First-principles data

1. ordered HgSe₀.₅Te₀.₅ in P3m1, No. 156: MACE-MPA-0 (machine-learned potential) c44 11.60 GPa, polycrystalline Poisson's ratio ν (Hill average) 0.342, polycrystalline P-wave velocity 2.713 km s⁻¹, v_t (polycrystal) 1.330 km s⁻¹, Debye temperature from elastic constants 137.2 K
2. Cl₁₂Cs₄SnW in P4/mmm, No. 123: PET-MAD-S 1.6 (machine-learned potential) c44 9.00 GPa
3. Ga7AlSb2As6 in R3: PET-OMAD-S (machine-learned potential) c44 32.06 GPa, polycrystalline Poisson's ratio ν (Hill average) 0.259, empirically estimated Vickers hardness 4.893 GPa, polycrystalline P-wave velocity 4.189 km s⁻¹, v_t (polycrystal) 2.390 km s⁻¹, Debye temperature from elastic constants 281.8 K
4. HfN₃VZr in P3m1, No. 156: PET-OMat-S (machine-learned potential) c44 167.1 GPa, highest phonon frequency at q = 0 for the cell used in the calculation 546.1 1/cm, polycrystalline Poisson's ratio ν (Hill average) 0.262, polycrystalline P-wave velocity 6.679 km s⁻¹, v_t (polycrystal) 3.794 km s⁻¹, Debye temperature from elastic constants 565.2 K
5. Al₃B₃PSb₅ in P3m1, No. 156: PET-MAD-S 1.6 (machine-learned potential) c44 40.16 GPa, polycrystalline Poisson's ratio ν (Hill average) 0.242, empirically estimated Vickers hardness 6.808 GPa, polycrystalline P-wave velocity 5.294 km s⁻¹, v_t (polycrystal) 3.087 km s⁻¹, Debye temperature from elastic constants 363.7 K
6. OsS₆Sr₂Ti in I4/m, No. 87: MACE-MPA-0 (machine-learned potential) c44 19.07 GPa, polycrystalline Poisson's ratio ν (Hill average) 0.343, polycrystalline P-wave velocity 4.876 km s⁻¹, v_t (polycrystal) 2.384 km s⁻¹, Debye temperature from elastic constants 289.2 K
7. As₂In₄PSb in P-42m, No. 111: PBE+D3 (remark: doubtful) c44 28.99 GPa, polycrystalline Poisson's ratio ν (Hill average) 0.303, empirically estimated Vickers hardness 3.448 GPa, polycrystalline P-wave velocity 3.917 km s⁻¹, v_t (polycrystal) 2.082 km s⁻¹, Debye temperature from elastic constants 222.8 K
8. Ag₃Pt in Pm-3m, No. 221: PBEsol c44 62.27 GPa, v_t (polycrystal) 1.744 km s⁻¹, Debye temperature from elastic constants 232.1 K
9. LuAl3O6 in R3: SevenNet-l3i5 (machine-learned potential) c44 98.67 GPa, polycrystalline Poisson's ratio ν (Hill average) 0.275, polycrystalline P-wave velocity 7.373 km s⁻¹, v_t (polycrystal) 4.108 km s⁻¹, Debye temperature from elastic constants 637.7 K
10. TaNb in Pm-3m: PBE c44 47.51 GPa, polycrystalline Poisson's ratio ν (Hill average) 0.374, polycrystalline P-wave velocity 4.471 km s⁻¹, v_t (polycrystal) 2.009 km s⁻¹, Debye temperature from elastic constants 256.5 K [measured: TaNb (alloy, Im-3m): Debye temperature 239 K (calorimetric, T³ term of normal-state heat capacity)]
11. Cu3Au-type CdPt₃: PBEsol c44 86.83 GPa, polycrystalline Poisson's ratio ν (Hill average) 0.371, polycrystalline P-wave velocity 4.109 km s⁻¹, v_t (polycrystal) 1.860 km s⁻¹, Debye temperature from elastic constants 249.0 K
12. wurtzite InSb in P63mc, started as Cmc21: PET-MAD-S 1.6 (machine-learned potential) c44 16.49 GPa, relative energy vs. the wurtzite polymorph 0.00 meV per atom, polycrystalline Poisson's ratio ν (Hill average) 0.298, empirically estimated Vickers hardness 3.078 GPa, polycrystalline P-wave velocity 3.552 km s⁻¹, v_t (polycrystal) 1.905 km s⁻¹ [measured: InSb (F-43m): longitudinal speed of sound 3.7 km/s, transverse speed of sound 1.91 km/s (293 K); InSb (sphalerite, F-43m): Poisson's ratio 0.27; InSb (zincblende, F-43m): microindentation hardness 217 kgf/mm² (polycrystal)]